According to DFT (PBEsol), ordered Cd₀.₂₅Mg₀.₇₅S (space group P3m1) has a density of 2.823 g/cm³, a mean distance to the nearest neighbour of 2.454 Å, a lattice constant a of 4.034 Å, a lattice constant c of 26.17 Å and a mean distance from the Mg site to its 4 nearest neighbours of 2.453 Å. At the DFT (PBEsol) level, InPb₂ (space group I4/mmm) shows a density of 10.19 g/cm³, a mean distance to the nearest neighbour of 3.355 Å, a lattice constant a of 4.099 Å, a lattice constant c of 10.27 Å and a mean distance from the Pb site to its 14 nearest neighbours of 3.585 Å. At the DFT (PBEsol) level, Ca₂SbF (space group P4/mmm) shows a density of 3.801 g/cm³, a mean distance to the nearest neighbour of 2.600 Å, a lattice constant a of 4.812 Å, a lattice constant c of 4.168 Å and a mean distance from the Ca site to its 2 nearest neighbours of 2.406 Å. At the DFT (PBE) level, alpha-WO₃ (space group P4/ncc) shows a density of 6.756 g/cm³, a mean distance to the nearest neighbour of 1.829 Å, a lattice constant a of 5.338 Å, a lattice constant c of 7.999 Å and a shortest distance from W to another atom of 1.751 Å. In the lab, it shows a = 5.288, c = 7.863 Å (diffraction). In the lab, WO3 (P21/c) shows a density of 7.16 g/cm³ (crystalline, approximate). According to DFT (PBEsol), PbInNb₆ (space group Pm3̄) (+3% biaxial strain in the (001) plane) has a density of 9.605 g/cm³, a mean distance to the nearest neighbour of 2.677 Å, a shortest distance from In to its first shell of neighbours of 2.932 Å, a longest distance from In to its first shell of neighbours of 3.007 Å and a strain normal to the (001) plane of -2.423 %. At the DFT (PBE) level, FeMnNa₂F₆ (space group C2/m) (remark: not the ground state) shows a density of 3.561 g/cm³, a mean distance to the nearest neighbour of 2.148 Å, a lattice constant a of 10.45 Å, a lattice constant b of 3.178 Å, a lattice constant c of 7.606 Å and a β of the conventional cell of 90.46 °. According to DFT (PBE), MnSe₂ (space group Fd3̄m) has a density of 5.451 g/cm³, a mean distance to the nearest neighbour of 2.480 Å, a lattice constant a of 10.12 Å and a mean distance from the Se site to its 3 nearest neighbours of 2.480 Å. At the DFT (PBEsol) level, AlB2-type TaB2 (space group P6/mmm) shows a density of 12.42 g/cm³, a mean distance to the nearest neighbour of 1.995 Å, a lattice constant a of 3.085 Å, a lattice constant c of 3.286 Å and a mean distance from the Ta site to its 12 nearest neighbours of 2.423 Å. As measured, it has a density of 12.6 g/cm³ (AlB2 type, X-ray density) and a = 3.098, c = 3.227 Å. According to DFT (PBEsol), GaNaSeTe (space group P4mm) has a density of 5.320 g/cm³, a mean distance to the nearest neighbour of 2.988 Å, a lattice constant a of 3.400 Å, a lattice constant c of 8.079 Å and a mean distance from the Na site to its 13 nearest neighbours of 3.292 Å. At the DFT (PBEsol) level, YLuO3 (space group P-3m1) shows a density of 8.155 g/cm³, a mean distance to the nearest neighbour of 2.225 Å, a lattice constant a of 3.584 Å, a lattice constant c of 11.42 Å and a mean distance from the Y site to its 7 nearest neighbours of 2.342 Å. According to rev-vdW-DF2, PbSnSeTe (space group P4/nmm) has a density of 7.174 g/cm³, a mean distance to the nearest neighbour of 3.051 Å, a lattice constant a of 4.436 Å, a lattice constant c of 12.53 Å and a mean distance from the Pb site to its 3 nearest neighbours of 3.127 Å. At the r2SCAN meta-GGA level, WSiC₂ (space group P3m1) (P3m1 order with 12% unlike pairs) shows a density of 8.480 g/cm³, a mean distance to the nearest neighbour of 1.946 Å, a lattice constant a of 3.110 Å and a lattice constant c of 22.06 Å. According to DFT (PBE), TiSi₂O₆ (space group C2) has a density of 2.400 g/cm³, a mean distance to the nearest neighbour of 1.653 Å, a lattice constant a of 9.480 Å, a lattice constant b of 5.058 Å, a lattice constant c of 5.774 Å and a β of the conventional cell of 91.17 °. At the DFT (PBE) level, NbZrO₄ (space group Pmc2₁) shows a density of 5.929 g/cm³, a mean distance to the nearest neighbour of 2.089 Å, a lattice constant a of 3.330 Å, a lattice constant b of 5.399 Å, a lattice constant c of 7.732 Å and a mean distance from the Nb site to its 7 nearest neighbours of 2.130 Å. At the DFT (PBEsol) level, FeCoPdAu (space group Pmmm) shows a density of 12.71 g/cm³, a mean distance to the nearest neighbour of 2.673 Å, a lattice constant a of 3.749 Å, a lattice constant b of 3.812 Å, a lattice constant c of 3.824 Å and a mean distance from the Au site to its 12 nearest neighbours of 2.683 Å. At the DFT (PBEsol) level, ordered GaAs₀.₇₅Sb₀.₂₅ (space group Cm) shows a density of 5.384 g/cm³, a mean distance to the nearest neighbour of 2.469 Å, a lattice constant a of 13.54 Å, a lattice constant b of 4.087 Å, a lattice constant c of 7.081 Å and a β of the conventional cell of 100.1 °. According to DFT (PBEsol), Ba3In2O6 (space group I4/mmm) (-0.8% biaxial strain in the (100) plane) has a density of 6.475 g/cm³, a mean distance to the nearest neighbour of 2.245 Å, a longest distance from Ba to its first shell of neighbours of 2.770 Å and a strain normal to the (100) plane of 0.892 %. At the DFT (PBE) level, AlBPSb (space group R3m) shows a density of 3.986 g/cm³, a mean distance to the nearest neighbour of 2.163 Å, a lattice constant a of 3.804 Å, a lattice constant c of 19.00 Å and a mean distance from the Al site to its 3 nearest neighbours of 2.359 Å. At the DFT (PBEsol) level, Li2Cl3 (space group R-3c) shows a density of 2.160 g/cm³, a mean distance to the nearest neighbour of 2.423 Å, a lattice constant a of 6.424 Å, a lattice constant c of 15.52 Å and a mean distance from the Cl site to its 4 nearest neighbours of 2.496 Å. At the DFT (PBE) level, Hg2BeSeTe2 (space group I-4m2) shows a density of 6.924 g/cm³, a mean distance to the nearest neighbour of 2.612 Å, a lattice constant a of 4.320 Å, a lattice constant c of 19.13 Å and a mean distance from the Be site to its 4 nearest neighbours of 2.518 Å. According to DFT-LDA, TaZrSi₄ (space group F222) has a density of 7.141 g/cm³, a mean distance to the nearest neighbour of 2.570 Å, a lattice constant a of 4.900 Å, a lattice constant b of 8.397 Å, a lattice constant c of 8.692 Å and a mean distance from the Zr site to its 14 nearest neighbours of 2.885 Å. At the PBE+D3(BJ) level, ordered In₀.₅Ga₀.₅S (space group P6̄m2) shows a density of 4.323 g/cm³, a mean distance to the nearest neighbour of 2.445 Å, a lattice constant a of 3.733 Å, a lattice constant c of 15.83 Å and a mean distance from the S site to its 3 nearest neighbours of 2.445 Å. At the DFT (PBE) level, ordered Hg₀.₅Cd₀.₅S (space group P3m1) shows a density of 5.912 g/cm³, a mean distance to the nearest neighbour of 2.575 Å, a lattice constant a of 4.220 Å, a lattice constant c of 6.870 Å and a mean distance from the Cd site to its 4 nearest neighbours of 2.569 Å. According to r2SCAN meta-GGA, ordered Si₀.₅Ge₀.₅ (space group P6₃/mmc) has a density of 4.702 g/cm³, a mean distance to the nearest neighbour of 2.612 Å, a lattice constant a of 3.765 Å, a lattice constant c of 5.795 Å and a shortest distance from Si to another atom of 2.612 Å. According to r2SCAN meta-GGA, Ta₂NbC₃ (space group P3̄m1) has a density of 12.15 g/cm³, a mean distance to the nearest neighbour of 2.228 Å, a lattice constant a of 3.161 Å, a lattice constant c of 7.755 Å and a mean distance from the Nb site to its 6 nearest neighbours of 2.248 Å. At the DFT (PBEsol) level, V₂F (space group Fmmm) shows a density of 5.602 g/cm³, a mean distance to the nearest neighbour of 1.910 Å, a lattice constant a of 3.083 Å, a lattice constant b of 3.917 Å, a lattice constant c of 11.87 Å and a mean distance from the V site to its first shell of neighbours of 1.910 Å. According to DFT (PBE), ordered PdSi₀.₂₅Ge₀.₇₅ (space group Pm) has a density of 8.597 g/cm³, a mean distance to the nearest neighbour of 2.502 Å, a lattice constant a of 5.784 Å, a lattice constant b of 3.555 Å, a lattice constant c of 6.310 Å and a β of the conventional cell of 90.04 °. At the DFT (PBEsol) level, MoHf₄N₅ (space group R3̄m) shows a density of 13.25 g/cm³, a mean distance to the nearest neighbour of 2.217 Å, a lattice constant a of 3.162 Å, a lattice constant c of 38.21 Å and a mean distance from the Hf site to its 6 nearest neighbours of 2.232 Å. At the DFT (PBEsol) level, Ba3SrZr2Pb2O12 (space group I4mm) shows a density of 7.148 g/cm³, a mean distance to the nearest neighbour of 2.243 Å, a lattice constant a of 5.966 Å, a lattice constant c of 16.82 Å and a mean distance from the Pb site to its 6 nearest neighbours of 2.125 Å. According to r2SCAN meta-GGA, Ga₇PSb₆ (space group R3m) has a density of 5.374 g/cm³, a mean distance to the nearest neighbour of 2.588 Å, a lattice constant a of 4.274 Å, a lattice constant c of 73.23 Å and a mean distance from the P site to its 4 nearest neighbours of 2.506 Å. According to r2SCAN meta-GGA, LiTaO3 (space group R-3c) has a density of 7.363 g/cm³, a mean distance to the nearest neighbour of 1.968 Å, a lattice constant a of 5.187 Å, a lattice constant c of 13.70 Å and a mean distance from the Ta site to its 6 nearest neighbours of 1.986 Å. In the lab, it shows a = 5.22, c = 13.763 Å (trigonal). In the lab, LiTaO3 (R3c) shows a density of 7.3 g/cm³. At the DFT (PBEsol) level, AlGa₂InSe₆ (space group R3) shows a density of 5.687 g/cm³, a mean distance to the nearest neighbour of 2.541 Å, a lattice constant a of 6.566 Å, a lattice constant c of 17.72 Å and a mean distance from the Se site to its first shell of neighbours of 2.601 Å.